CdV2O4 (Fd-3m): theory against experiment

### Volume
| source | value | notes |
|---|---|---|
| PBE | 11.83 Å³/atom | calculated |
| r²SCAN | 11.7 Å³/atom | calculated |
| expt. | 11.74 Å³/atom | diffraction |

### Density
| source | value | notes |
|---|---|---|
| r²SCAN | 5.64 g/cm³ | calculated |
| PBE | 5.58 g/cm³ | calculated |
| expt. | 5500 kg/m³, or 5.5 g/cm³ | - |